DFT results

compound; symmetry; method; remark; atomic volume [Å3/atom]; measured
zinc-blende HgSe; F-43m; DFT-r2SCAN; doubtful; 29.7; volume = 27.98 Å³/atom (diffraction)
dimagnesium silicide; Fm-3m; DFT-PBEsol; -; 21.1; volume = 21.22 Å³/atom (diffraction)
BiSnTl; P3m1; DFT (LDA); -; 28.6; -
AgRhW2; P4/mmm; DFT-PBEsol; -; 15.1; -